First-principles data

Cs3CuAu2Sb2 (C2/m, no. 12)
functional: r2SCAN meta-GGA
volume: 36.6 Å³ per atom

PNH2I4 (P1)
functional: HSE06 hybrid DFT
calculated band gap: 2.37 eV

Cs2YF5 (P4/mmm, no. 123)
functional: r2SCAN meta-GGA
density: 3.70 g/cm³
energy above competing phases: 51 meV/atom
cohesive energy: 4.91 eV/atom

PbTa2O6 (P-31m, no. 162)
functional: DFT (PBE)
net moment: 0.00 μB per atom

NaNbO3 (P6_3/m, no. 176)
functional: r2SCAN meta-GGA
volume: 13.4 Å³ per atom
experiment: NaNbO3 (Pbcm): volume = 11.92 Å³/atom (diffraction)

Mg4ReN5 (I-4, no. 82)
functional: HSE06 hybrid DFT
calculated band gap: 3.11 eV

Cs2KAgF6 (Fm-3m, no. 225)
functional: DFT (PBE)
volume: 20.8 Å³ per atom
experiment: volume = 19.31 Å³/atom (diffraction)

Ruddlesden-Popper Ba2PbO4 (I4/mmm, no. 139)
functional: DFT (PBE)
energy of formation: -1.97 eV per atom

TaMoO4 (I4_1md, no. 109)
functional: HSE06 hybrid DFT
calculated least direct gap: 1.76 eV
density: 7.99 g/cm³

CsKZrF6 (P3m1)
functional: r2SCAN meta-GGA
energy of formation: -3.66 eV per atom

cubic PbVO3 (Pm-3m, no. 221)
functional: DFT (PBE)
net moment: 0.00 μB per atom

Pd6CdAl (P4/mmm, no. 123)
functional: r2SCAN meta-GGA
energy of formation: -0.46 eV per atom

NiPt3 (P4/mmm, no. 123)
functional: DFT (PBEsol)
net moment: 0.00 μB per atom

SiI3 (R-3, no. 148)
functional: r²SCAN+D4
energy of formation: -0.41 eV per atom

U2W3Si4 (P21/c)
functional: r2SCAN meta-GGA
energy of formation: -0.35 eV per atom

LaF3 (P6_3/mmc, no. 194)
functional: r2SCAN meta-GGA
shear modulus: 35 GPa
Young's modulus: 96 GPa
experiment: LaF3 (P-3c1): shear modulus = 46 GPa, Young's modulus = 120 GPa